Calculated properties

Formula  Space group  System  Functional  Remark  Result  observed
CsZnTlF4  I4mm  +3% uniaxial strain along [001]  SevenNet-0 (machine-learned potential)  -  energy relative to the unstrained cell 1.216 meV/atom; uniaxial stress, positive in tension 0.643 GPa  -
C15 NbCr2  -  uniaxial strain ε = -0.8% along [001]  HSE06  -  volume 14 Å³/atom  unstrained NbCr2 (Fd-3m): volume = 14.13 Å³/atom (diffraction)
MgTe  R-3m, no. 166  -  rev-vdW-DF2  -  theoretical smallest direct gap 1.996 eV  MgTe (F-43m): band gap = 3.5 eV (quoted in the Experimental column of Table 1)
MnPd2  Immm  -  r2SCAN  not the ground state  formation energy -0.4 eV/atom  -